DFT results

## Ba$_{6}$Zn$_{2}$HgIn$_{3}$ in Immm
HSE06 hybrid DFT results
cell volume per atom: 37.6 A^3/atom

## Ni$_{5}$Co$_{2}$Pt$_{4}$ in Cm
r2SCAN meta-GGA results
heat of formation: -0.09 eV per atom

## Sr$_{2}$Zn$_{3}$Al$_{5}$ in P-4m2
r2SCAN-L results
remark: doubtful
density of states within about 0.2 eV of the Fermi energy: 0.345 states/eV per atom

## CsBe$_{4}$As$_{2}$P in C2/m
HSE06 hybrid DFT results
calculated smallest valence-to-conduction band gap at the same k-point: 1.431 eV

## Cu4HfZrSe6 in Pm, +1.6% uniaxial strain along [010], other dimensions held
r2SCAN+D3(BJ) results
strain energy: 2.000 meV/atom
σ (uniaxial, tension positive): 1.986 GPa

## Rb$_{2}$LiAsF$_{6}$ in Fm-3m, ε_[001] = -3.6%, uniaxial
HSE06 hybrid DFT results
ρ: 4.068 g/cm³
average nearest-neighbor distance: 2.224 Å
shortest As–neighbor distance in the first coordination shell: 2.058 Å
maximum distance from As to its first-shell neighbors: 2.060 Å
average transverse strain: 1.742 %

## zirconium monotelluride in Fm-3m
vdW-DF-cx results
cell volume per atom: 25.1 A^3/atom
experimental value: ZrTe (P-6m2): volume 23.68 Å³/atom (diffraction)

## ordered HgSe$_{0.75}$Te$_{0.25}$ in R3m
r2SCAN meta-GGA results
cell volume per atom: 31.1 A^3/atom